Calculated properties

Task: estimate the DFT-PBEsol result for Sc at the Ga position in rock salt gallium(III) nitride (1 of 16 replaced).
Answer: substitution energy -3.65 eV

Task: estimate the DFT-HSE06 result for Pd6Ag5Bi in Cmmm.
Answer: computed band gap 0.00 eV

Task: estimate the DFT-r2SCAN result for Pd substituting for Ni (6-fold site) in Ni2AuSe3 in P-3m1 (1 in 12).
Answer: lattice constant a 7.088 Å, lattice constant c 5.000 Å, mean distance from the doped site to its 6 nearest neighbours 2.551 Å and change in volume per atom 1.158 %

Task: estimate the DFT-PBEsol result for the (11-20) surface of MgIn6Sn2 in P-3m1 (7.8 Å film) (remark: doubtful).
Answer: density of states within about 0.2 eV of the Fermi level 0.407 states/eV per atom

Task: estimate the DFT-HSE06 result for Nb at the Zr position (8-fold site) in Mn5Si3-type Zr5Si3 (1 of 20 replaced).
Answer: substitution energy 0.02 eV

Task: estimate the MACE-MPA-0 (machine-learned potential) result for Mn at the Co position in tetragonal CoNi2Ga3 in P4/mmm (1 of 4 replaced).
Answer: substitution energy 0.39 eV

Q: What does SevenNet-l3i5 (machine-learned potential) give for Cs4CaF5 in I4/m?
A: The formation energy is -2.85 eV/atom.

Task: estimate the DFT-HSE06 result for a neutral vanadium vacancy in cubic KVCl6 in F-43m (vs. pure elements, 32 atoms/cell) (remark: doubtful: it includes the strain energy of another functional's geometry).
Answer: formation energy 6.17 eV

Q: What does DFT-PBEsol give for monoclinic PdAuCuSn4 in P2/m?
A: The volume is 21.4 Å³/atom.

Q: What does rVV10 give for a free-standing 2D crystal of monoclinic W2ReS3Se3 in Cm (2-layer stack) (remark: doubtful)?
A: The work function is 3.96 eV.

Task: estimate the DFT-r2SCAN result for Co at the Si position (site 7 of 7) in triclinic Sn8Si7C in P1 (1 of 14 replaced).
Answer: density of states within about 0.4 eV of the Fermi level 0.215 states/eV per atom

Q: What does DFT-r2SCAN give for hexagonal Y6FeTe2 in P-62m?
A: The lattice constant a is 8.336 Å and the lattice constant c is 4.087 Å.

Task: estimate the DFT-HSE06 result for Si at the Ga position (7-fold site) in triclinic Ca3Ni3Ga8 in P-1 (1 of 16 replaced).
Answer: density of states within about 0.4 eV of the Fermi level 0.268 states/eV per atom

Q: What does DFT-PBEsol give for MgScRhPd in F-43m?
A: The density of states within about 0.2 eV of the Fermi level is 0.504 states/eV per atom, the mean Fermi velocity is 4.080 10⁵ m/s, the shear modulus (Hill average) is 38.68 GPa, the Young's modulus (Hill average) is 105.5 GPa, the elastic constant C11 is 153.7 GPa and the elastic constant C12 is 116.5 GPa.

When WTe2 (1T' monolayer, Pmn21) is measured, the band gap is 0.06 eV (monolayer, film, ARPES).
Task: estimate the vdW-DF3-opt2 result for 2H-tungsten telluride in P63/mmc.
Answer: computed widest gap near the Fermi level 0.735 eV and computed gap between filled and empty levels 0.735 eV

Q: What does SCAN+rVV10 give for a neutral Al antisite on the Au site (5-fold site) in tetragonal Ca2Au3Zn4Al in P-4m2 (vs. pure elements, 30 atoms/cell) (remark: doubtful: it includes the strain energy of another functional's geometry)?
A: The formation energy is 1.34 eV.

Task: estimate the DFT-PBEsol result for tetragonal SrLa4Pt4(100) surface in I4/m (d_slab = 14.3 Å).
Answer: surface energy 0.74 J/m2

Q: What does DFT-HSE06 give for Si at the Ga position (site 2 of 3) in orthorhombic InGa2As3 in Pmm2 (1 of 8 replaced)?
A: The computed widest gap near the Fermi level is 0.474 eV and the computed gap between filled and empty levels is 0.000 eV.

Q: What does DFT-PBEsol give for a neutral In vacancy in rhombohedral AIS in R3m (vs. pure elements, 28 atoms/cell)?
A: The formation energy is 3.46 eV.

Task: estimate the DFT-r2SCAN result for orthorhombic Ce4CuPt3In2 in Amm2 (remark: doubtful: the average over energy may be far from the value at the Fermi level itself, and can even change the other way).
Answer: density of states within about 0.4 eV of the Fermi level 2.992 states/eV per atom

Task: estimate the rMS-RPBEl result for orthorhombic Pd3Sb2 in Ibam.
Answer: density of states within about 0.2 eV of the Fermi level 0.395 states/eV per atom

Q: What does DFT-PBEsol give for monoclinic WMo2Al8 in C2/m?
A: The density of states within about 0.4 eV of the Fermi level is 0.201 states/eV per atom, the shear modulus (Hill average) is 110.7 GPa, the Young's modulus (Hill average) is 267.4 GPa, the Poisson's ratio (Hill average) is 0.208, the longitudinal speed of sound in a polycrystal is 7.064 km/s and the transverse speed of sound in a polycrystal is 4.288 km/s.

Task: estimate the DFT-HSE06 result for monoclinic Ge5Si(001) surface in P21 (hydrogen-terminated film, 11.8 Å thick).
Answer: electron affinity 3.57 eV

Task: estimate the r2SCAN+rVV10 result for tetragonal Ti6CoCu in I4/mmm.
Answer: computed band gap 0.00 eV